Computed values

TiSiO4 (No. 187), +3% [1-100] uniaxial strain, lateral dimensions fixed | LDA | mean distance to the nearest neighbour 1.667 Å | shortest distance from Ti to its first shell of neighbours 1.800 Å | longest distance from Ti to its first shell of neighbours 1.814 Å
Pt2Pd3Ge2Sn3 (No. 156), at p = 2 GPa | r²SCAN | lattice constant a 4.062 Å | lattice constant c 13.81 Å | density 10.19 g/cm³ | mean distance to the nearest neighbour 2.599 Å | shortest distance from Pd to its first shell of neighbours 2.495 Å | longest distance from Pd to its first shell of neighbours 2.882 Å
NiGa2O4 (No. 160), +2.25% [0001] uniaxial strain | GGA-PBEsol | largest spin moment on one atom 1.442 μB
SnSiC2 (No. 156), +2.4% biaxial strain in (0001), no Poisson relaxation | GGA-PBE | mean electron effective mass 0.39 electron masses
Nb3WO8 (Cmmm) | LDA | density of states within about 0.4 eV of the Fermi level 0.453 states/eV per atom
alpha-MgCl2 (No. 166), (0001) plane strained biaxially by +2.4% | r²SCAN+D4 (remark: without LO-TO splitting) | highest zone-center phonon frequency 330 cm⁻¹
Ba2N (No. 166), at p = 2 GPa | GGA-PBE | volume 32 Å³ per atom [experimental value: Ba2N (R-3m) at ambient pressure: volume 35.03 Å³/atom (293 K, diffraction)]
Cs4HfSnCl12 (No. 166), (10-10) plane strained biaxially by +3% | LDA | energy relative to the unstrained cell 5.488 meV/atom | mean in-plane stress, positive in tension 0.982 GPa